{"compound": "Hf3TiN4", "space_group": "R-3m", "system": "+0.8% biaxial strain in the (10-10) plane", "method": "PBEsol", "atomic volume [Å³/atom]": 11}
{"compound": "ZnCuO₂", "space_group": "P3m1, No. 156", "method": "MACE-MPA-0 (machine-learned potential)", "atomic volume [Å³/atom]": 12}
{"compound": "InNaBr₄", "space_group": "P3m1, No. 156", "method": "r2SCAN+D4", "atomic volume [Å³/atom]": 28, "measured": "InNaBr4 (P212121): volume 32.80 Å³/atom (diffraction)"}
{"compound": "PtNi3", "space_group": "Pmmm", "method": "PET-OMat-S (machine-learned potential)", "atomic volume [Å³/atom]": 12}
{"compound": "HfSn3O6", "space_group": "P4/mmm", "method": "SevenNet-0 (machine-learned potential)", "atomic volume [Å³/atom]": 14}
{"compound": "Sn₂LaKO₆", "space_group": "P4/mmm, No. 123", "method": "MACE-MPA-0+D3(BJ) (machine-learned potential)", "atomic volume [Å³/atom]": 14}
{"compound": "Sc2AuGaGe2", "space_group": "Pmm2", "method": "PBEsol", "atomic volume [Å³/atom]": 18}
{"compound": "cubic AlAs", "system": "biaxial ε_∥ = -1%, (111) plane", "method": "PET-MAD-S 1.6 (machine-learned potential)", "atomic volume [Å³/atom]": 23, "measured": "unstrained AlAs (F-43m): volume 22.67 Å³/atom (diffraction)"}